Calculated properties

DFT-PBEsol gives RbKCsP (P6_3mc) a calculated band gap of 0.00 eV.
GW (G0W0 from PBE) predicts that GaAl6P4As3 (R3m) has a calculated band gap of 1.97 eV.
PET-OMAD-S+D3(BJ) (machine-learned potential) predicts that InAlPAs (P3m1) has an average volume per atom of 23.4 Å³/atom.
SG4 gives TiRhPtCu (Pmmm) (under 6 GPa pressure) an average volume per atom of 13.3 Å³/atom.
DFT (LDA) predicts that KB6 (Pm-3m) has a calculated band gap of 0.00 eV.
BLYP gives VRe (P2_1/m) a mean density of states in a window of roughly ±0.2 eV centred on E_F of 0.631 states/eV per atom and a mean magnitude of the group velocity on the Fermi surface of 5.297 10⁵ m/s.
DFT (r2SCAN) predicts that MoSi2-type Ti2Pd (+1.5% axial strain in the [001] direction) has a mean density of states in a window of roughly ±0.2 eV centred on E_F of 0.615 states/eV per atom, a mean magnitude of the group velocity on the Fermi surface of 4.370 10⁵ m/s, a strain energy of 0.875 meV/atom and a uniaxial stress (+ tensile, − compressive) of 1.085 GPa.
DFT (r2SCAN) predicts that V2Al (Cmcm) (remark: doubtful: two programs disagree under PBEsol) has a reflectivity R(λ = 589 nm) of 55.48 % and an optical extinction coefficient at a wavelength of 589 nm of 3.344.
DFT-PBEsol predicts that RuInO4 (P2_1/c) has a mean density of states in a window of roughly ±0.4 eV centred on E_F of 0.609 states/eV per atom, a spin polarization P close to the Fermi level of -5.59 % and a maximum site-projected spin moment of 0.593 Bohr magnetons.
SevenNet-0 (machine-learned potential) predicts that HfNiGa2 (Cmcm) has a bulk modulus B of 135 GPa.
TM predicts that As2S5 (C2/m) (remark: doubtful: it includes the strain energy of another functional's geometry) has a ΔH_f of -0.04 eV atom⁻¹. Measurements on As2S5 (phase not stated) find a formation enthalpy of -146 kJ/mol (298 K).
DFT (r2SCAN) predicts that Hg5STe4 (Imm2) has a ΔH_f of -0.18 eV atom⁻¹.
DFT (LDA) gives YNiCu (Pmma) a ΔH_f of -0.31 eV atom⁻¹.
DFT-PBEsol predicts that Co3Pt2PdNi2 (Pmmm) (+2.4% [001] uniaxial strain, lateral dimensions fixed) has a mean density of states in a window of roughly ±0.2 eV centred on E_F of 1.222 states/eV per atom, a spin polarization P close to the Fermi level of -68.89 %, a maximum site-projected spin moment of 1.864 Bohr magnetons, a strain energy of 7.010 meV/atom and a uniaxial stress (+ tensile, − compressive) of 7.556 GPa.
DFT-PBEsol gives Sc2Zn (I4/mmm) a lowest Γ-point phonon frequency excluding acoustic modes (imaginary reported as negative) of 161.2 cm^-1, a reflectivity R(λ = 589 nm) of 51.02 %, an index of refraction at 589 nm of 2.539, an optical extinction coefficient at a wavelength of 589 nm of 2.865, an index of refraction at 193 nm of 1.456 and an optical extinction coefficient at a wavelength of 193 nm of 2.132.
AM05 predicts that ZrMoSn2S8 (C2/m) (remark: doubtful: it includes the strain energy of another functional's geometry) has a ΔH_f of -0.65 eV atom⁻¹.
DFT (r2SCAN) gives BaRhSeO6 (P312) (on the lattice of BaRhTeO6) a mean density of states in a window of roughly ±0.2 eV centred on E_F of 0.446 states/eV per atom, a spin polarization P close to the Fermi level of -98.92 % and a maximum site-projected spin moment of 0.548 Bohr magnetons.
PBEsol+DMFT gives SrMnBi2 (I-4m2) (at 1.5 GPa) a maximum dynamically screened moment of a d shell in the paramagnetic state of 4.631 Bohr magnetons and a maximum instantaneous local moment of a d shell of 4.675 Bohr magnetons.
DFT (r2SCAN) predicts that beta′-TaRu (-0.5% (100) biaxial strain) has a mean density of states in a window of roughly ±0.2 eV centred on E_F of 0.926 states/eV per atom, a mean magnitude of the group velocity on the Fermi surface of 5.077 10⁵ m/s, a strain energy of 1.070 meV/atom and a mean in-plane normal stress in the tension-positive convention of -2.029 GPa.
DFT (r2SCAN) predicts that Pd2NiSn4 (C2/m) has a calculated band gap of 0.00 eV.
HSE12 predicts that Ir7Sn (Fm-3m) (+1.6% axial strain in the [110] direction) has a calculated band gap of 0.00 eV.
PET-OMat-S (machine-learned potential) predicts that MgNi2 (Pnma) has an average volume per atom of 12.7 Å³/atom. As measured, MgNi2 (P63/mmc) has a volume of 13.29 Å³/atom (diffraction).
DFT (LDA) gives Ag3Rh3Ir6Al4 (Cm) a mean density of states in a window of roughly ±0.4 eV centred on E_F of 0.859 states/eV per atom.
hybrid DFT (HSE06) gives FrCs3H4O4 (P1) (P1 order with 45% unlike pairs) a calculated band gap of 4.98 eV.
LAK gives InSc4N5 (I4/m) (+1.5% (001) biaxial strain) a hole effective mass (harmonic mean over directions) of 0.465 m_e, a strain energy of 5.896 meV/atom and a mean in-plane normal stress in the tension-positive convention of 5.636 GPa.
DFT (r2SCAN) predicts that Hf2Ti6SiGe3 (C2) has a calculated band gap of 0.00 eV.
DFT-PBEsol predicts that Ba4CrCuF12 (C2/m) has a maximum site-projected spin moment of 2.703 Bohr magnetons.
DFT-PBEsol predicts that infinite-layer PrNiO2 has a mean density of states in a window of roughly ±0.2 eV centred on E_F of 1.916 states/eV per atom, a mean magnitude of the group velocity on the Fermi surface of 0.877 10⁵ m/s, a spin polarization P close to the Fermi level of 86.46 % and a maximum site-projected spin moment of 1.882 Bohr magnetons.
DFT-PBEsol predicts that Yb2O2S (P-3m1) (under 12 GPa pressure) (remark: 4f levels left out) has a hole effective mass (harmonic mean over directions) of 0.848 m_e.
DFT-PBEsol predicts that YMnFeGe2 (I-4m2) (-0.75% biaxial strain in the (001) plane) has an average volume per atom of 15.7 Å³/atom.
hybrid DFT (HSE06) gives Sc2FeZn4Ge2 (I4/mmm) (ferromagnetic order) a mean density of states in a window of roughly ±0.4 eV centred on E_F of 0.283 states/eV per atom, a spin polarization P close to the Fermi level of -15.32 % and a maximum site-projected spin moment of 2.808 Bohr magnetons.
PBEsol+D3(BJ) gives Mg2Cd2SSe3 (P3m1) a calculated direct band gap of 1.149 eV.